When a neutral Ga self-interstitial in ordered Ga0.5Al0.5As (Pm, monoclinic) (48-atom supercell) is calculated with HSE, the computed widest gap near the Fermi level is 1.496 eV and the computed gap between filled and empty levels is 0.000 eV.
When a neutral Li vacancy (site 4 of 6) in Li3TaO4 (P2/c) (48-atom cell) is calculated with HSE, the computed widest gap near the Fermi level is 4.564 eV, the computed gap between filled and empty levels is 1.341 eV, the net spin moment of the cell is 1 μB and the largest spin moment on one atom is 0.393 μB. Measurements on undoped Li3TaO4 (alloy, Fm-3m) find a band gap of 4.65 eV.